Crystal; Space group; Case; Functional; Volume [Å³/atom]; measured
CuBSSe; Cc; -0.8% biaxial strain in the (100) plane; HSE; 15; -
calcium palladium phosphide (CaPdP); No. 26; -; HSE; 20; -
nickel aluminum phosphide (Ni₁₂AlP₃); No. 123; at p = 12 GPa; r²SCAN; 10; -
D022 NbPd3; I4/mmm; -3% biaxial strain in the (110) plane; GGA-PBEsol; 14; unstrained NbPd3 (I4/mmm): volume 14.90 Å³/atom (diffraction)